Crystal; Space group; System; Functional; Remark; Net magnetic moment [μB per atom]; observed
Sr₂MnWO₆ (strontium manganese tungsten oxide); P2₁/c; -; PBEsol0; not the ground state; 0.50; -
Mn-Sn compound Mn₃Sn₂; Pnma; -; N12; -; 1.25; -
C₁₂H₁₀CuN₁₂; P-1; +1.5% biaxial (001) strain at constant perpendicular cell length; r²SCAN+D4; -; 0.03; -
Ag₂Sb₂MnSe₆; C2/m; -; DFT-HSE06; -; 0.41; -
CrVZrN₃ (chromium vanadium zirconium nitride); P3m1; under biaxial strain of -0.75% in the (0001) plane; DFT-PBEsol; -; 0.37; -
SrCuTeO₆; P312; -; PBEsol+D3(BJ); doubtful: the run may have ended in a false, metastable or unconverged electronic or spin state; 0.00; -
thiospinel copper thiochromite; -; input structure in space group I41/amd; DFT-PBEsol; -; 0.72; saturation moment per atom = 0.71 μB (spinel)
VHfTaS₆ (vanadium hafnium tantalum sulfide); R3; -; rev-vdW-DF2; -; 0.20; -
Co-Cu compound CoCu₇; P-6m2; using the Cu₇Ag cell parameters; DFT-r2SCAN; -; 0.22; -
Mg-Gd-Pd-In compound MgGdPd₄In₂; R-3m; -; DFT-r2SCAN; -; 0.89; -
LiMnIrO₆ (lithium manganese iridium oxide); P-31c; -; v2-sregTM; doubtful; 0.11; -
Ru₃Ge (ruthenium germanide); Fm-3m; -; DFT-r2SCAN; -; 0.78; -
MgCoCl3I; P1; -; DFT (LDA); -; 0.50; -
Fe-Tl compound Fe₅Tl; P4/mmm; -; DFT-PBEsol; doubtful; 1.93; -
MnFe3PtNi3; Cm; +1.2% shear strain between [010] and [001]; DFT-HSE06; not the ground state; 2.01; -
Cs₂IrF₆ (caesium hexafluoroiridate(IV)); Fm-3m; +3% biaxial (111) strain at constant perpendicular cell length; DFT-r2SCAN; -; 0.11; -
FeCo₃N (iron cobalt nitride); Pm-3m; -1.2% uniaxial deformation along [110]; r²SCAN+SOC; -; 1.58; -
half-Heusler TbPtBi; -; -; DFT-r2SCAN; -; 2.00; -
Mo-Rh-Co-Cu compound MoRhCoCu; F-43m; -; SCAN; not the ground state; 0.29; -
RhCo6; C2/m; +1% biaxial strain in the (001) plane; DFT-r2SCAN; -; 1.75; -
CdMnGe (cadmium manganese germanide); P4/nmm; using the CdMnSi cell parameters; DFT-HSE06; -; 0.00; -
Fe-Rh-In compound FeRh₂In; P4/mmm; P4/mmm ordered phase, 33% dissimilar pairs; DFT-PBEsol; -; 1.05; -
LiMnI4; P2/m; -; r²SCAN+rVV10; -; 0.67; -
Mn3GaVSe8; R3m; -1% biaxial strain in the (0001) plane; DFT-PBEsol; doubtful; 0.41; -
cubic perovskite BaRuO3; Pm-3m; at 12 GPa; DFT-PBEsol; -; 0.20; BaRuO3 (3C cubic perovskite, Pm-3m) at ambient pressure: saturation moment per atom = 0.16 μB
FePtPd3Ir3; Pmm2; spins parallel; TM; -; 0.44; -
clinopyroxene CaFeSi₂O₆; -; antiferromagnetic order between adjacent (001) planes; DFT-PBEsol; -; 0.00; -
RhCoAl; Fmmm; -; vdW-DF; -; 0.58; -
FeAlSn; I4mm; +0.75% biaxial strain in the (001) plane; vdW-DF-cx; -; 0.33; -
Ti-Co-Cu-Al compound Ti₄CoCu₈Al₃; P4/mmm; at p = 8 GPa; r²SCAN+rVV10; -; 0.31; -
V₅Ge₃ (vanadium germanide); P6₃/mcm; +2% uniaxial deformation along [1-100]; DFT-r2SCAN; doubtful; 0.29; -
Cu2CoSnS4; Fmm2; -3% uniaxial strain along [010]; DFT-HSE06; -; 0.00; -